Calculated properties

r2SCAN+SOC predicts that Zr4AuZn3 in P4/mmm has a mean atomic volume of 18.7 A^3/atom.
HSE06 hybrid DFT gives Sc3C2 in R-3c a mean atomic volume of 15.2 A^3/atom.
DFT (PBEsol) predicts that ScCuSSe in C2/m has a mean atomic volume of 18.8 A^3/atom.
BEEF-vdW gives Mg4Bi in P-3m1 a mean atomic volume of 25.5 A^3/atom.
rVV10 predicts that Ge2SeS in Pmc21 has a mean atomic volume of 23.6 A^3/atom.
r2SCAN meta-GGA gives CsKLi2O2 in Cm a mean atomic volume of 18.0 A^3/atom.
WC predicts that MgAg2SiTe4 in I-4 has a mean atomic volume of 31.2 A^3/atom.
DFT (PBEsol) predicts that TaAg2Cu3 in P4mm has a mean atomic volume of 14.2 A^3/atom.
HSE06 hybrid DFT predicts that hcp Ni (remark: doubtful: the run may have ended in a false, metastable or unconverged electronic or spin state) has a mean atomic volume of 11.8 A^3/atom. In experiments on Ni (Fm-3m), the volume is 10.94 Å³/atom (293 K, diffraction).
vdW-DF2 predicts that Mg2Cd3SSe4 in R3m (+0.75% biaxial strain in the (0001) plane) has a mean atomic volume of 29.8 A^3/atom.
r2SCAN+D3(BJ) predicts that RbTaOIBr3 in P1 has a mean atomic volume of 30.1 A^3/atom.
r2SCAN meta-GGA predicts that Pb2CrSbO6 in C2/m has a mean atomic volume of 12.5 A^3/atom.
MACE-MPA-0 (machine-learned potential) gives Mg3Zn2Se5 in I-4m2 (+1% uniaxial strain along [110]) a mean atomic volume of 25.8 A^3/atom.
DFT (PBEsol) predicts that Al5P4As in I-4m2 has a mean atomic volume of 20.9 A^3/atom.
Stillinger-Weber (force field) predicts that Hg2Cd4S3Se3 in P3m1 has a mean atomic volume of 26.3 A^3/atom.
r2SCAN+SOC gives W2IrNi in Pmm2 (+1.5% uniaxial strain along [100]) a mean atomic volume of 14.2 A^3/atom.
r2SCAN meta-GGA predicts that Pt6AuBi in Fm-3m has a mean atomic volume of 16.6 A^3/atom.
DFT-LDA gives SnGe2SiO8 in C2/m a mean atomic volume of 9.4 A^3/atom.
r2SCAN meta-GGA predicts that Ti6Nb2VZn3 in Cmmm (+2.4% biaxial strain in the (001) plane) has a mean atomic volume of 16.3 A^3/atom.
PET-OMat-S (machine-learned potential) gives Pb4GeSn3 in Cm a mean atomic volume of 38.4 A^3/atom.
SevenNet-l3i5 (machine-learned potential) predicts that Ru2CoAl3 in Cmmm has a mean atomic volume of 13.0 A^3/atom.
r2SCAN+rVV10 predicts that TiNiSi4 in C2/m has a mean atomic volume of 14.5 A^3/atom.
r2SCAN+SOC predicts that ZrTiCo2Cu2In2 in P-4m2 (-0.8% biaxial strain in the (110) plane) has a mean atomic volume of 14.9 A^3/atom.
HSE06 hybrid DFT gives CsRb2NbSe3Te in Cm (+3% uniaxial strain along [010]) a mean atomic volume of 41.1 A^3/atom.